hybrid DFT (HSE06) run on TiHfSi2O8 in I-4m2 finished: theoretical energy gap = 4.24 eV
hybrid DFT (HSE06) run on Ag2SrTeSe in P3m1 finished: theoretical energy gap = 1.23 eV
hybrid DFT (HSE06) run on AuHgSe in C2/m finished: theoretical energy gap = 0.78 eV
GW (G0W0 from r2SCAN) run on Zr3WN6 in Cmc21 finished: theoretical energy gap = 2.56 eV
GW (G0W0 from r2SCAN) run on Zn4CdSe5 in R3m finished: theoretical energy gap = 2.16 eV; vs measured: Cd0.2Zn0.8Se (alloy, zincblende, F-43m): band gap = 2.37 eV (film, 300 K, spectroscopic ellipsometry)
r2SCAN+U run on MoPbNaF6 in P-31c finished: theoretical energy gap = 3.83 eV
hybrid DFT (HSE06) run on cotunnite-type lead(II) fluoride finished: theoretical energy gap = 5.57 eV; vs measured: PbF2 (phase not stated): band gap = 5.8 eV (300 K)
hybrid DFT (HSE06) run on CsSbO3 in R-3 finished: theoretical energy gap = 4.38 eV